Computed values

Compound; Symmetry; System; lab value; Method; Remark; Average volume per atom [A^3/atom]
M'-TaYO4; -; ε_[100] = -0.8%, uniaxial; unstrained TaYO4 (P2/c): volume 12.25 Å³/atom (diffraction); MACE-MPA-0+D3(BJ) (machine-learned potential); -; 12
VZrN2; P-3m1; -; -; RPBE; doubtful; 11